First-principles data

Crystal & Space group & Case & Method & Volume per atom [Å3/atom] & measured \\
\hline
Mn3F8 & P-1 & - & DFT-r2SCAN & 13.3 & - \\
V2Ni3Si & #194 & - & DFT-r2SCAN & 11.7 & - \\
ScAg2 & #139 & - & DFT-r2SCAN & 18.6 & - \\
CsLiHgS2 & #67 & - & DFT-r2SCAN & 26.2 & - \\
Na2S2O7 & P1 & - & DFT-PBE & 14.1 & Na2S2O7 (P-1): volume = 12.47 Å³/atom (diffraction) \\
TlI-type silver chloride & - & - & DFT-PBE & 21.4 & AgCl (Fm-3m): volume = 21.33 Å³/atom (diffraction) \\
iron oxychloride & #29 & - & r2SCAN+rVV10 & 19.8 & FeOCl (Pmmn): volume = 16.47 Å³/atom (diffraction) \\
thallium(I) arsenate & #173 & - & DFT-r2SCAN & 21.5 & - \\
NaZn4As3 & P4/mmm & - & r2SCAN+rVV10 & 20.4 & NaZn4As3 (R-3m): volume = 20.61 Å³/atom (200 K, diffraction) \\
V2TeI2 & #164 & - & r2SCAN+rVV10 & 28.4 & - \\
vacancy-ordered double perovskite cesium hexabromopalladate(IV) & - & - & r2SCAN+rVV10 & 32.7 & - \\
CsAuO2 & Cmcm & - & DFT-r2SCAN & 24.7 & - \\
magnesium pyrosulfate & #4 & - & DFT-PBE & 14.2 & - \\
Cs2MnO3 & P21/m & - & r2SCAN+U & 23.4 & - \\
lithium aluminum telluride & #156 & - & r2SCAN+D3 & 29.0 & - \\
Ru4Pt4Sb & #141 & - & DFT-r2SCAN & 15.9 & - \\
KRu2Cl6 & #162 & - & DFT-r2SCAN & 25.8 & - \\
Cu3Si2S6 & P1 & no spin & DFT-PBE & 18.9 & - \\
YNiGa2 & Cmcm & - & DFT-PBE & 17.5 & volume = 17.18 Å³/atom (diffraction) \\
YbMgSi & #62 & - & DFT-PBE & 22.0 & - \\
Mo2Cr4Mn5 & R-3m & - & DFT-PBEsol & 11.6 & - \\
HgCdS2 & #115 & - & DFT-r2SCAN & 25.7 & - \\
Ni3GeBiS2 & R-3m & - & DFT-r2SCAN & 16.5 & - \\
Au3Zn & #74 & - & DFT-r2SCAN & 16.7 & Au3Zn (Cmce): volume = 16.26 Å³/atom (diffraction) \\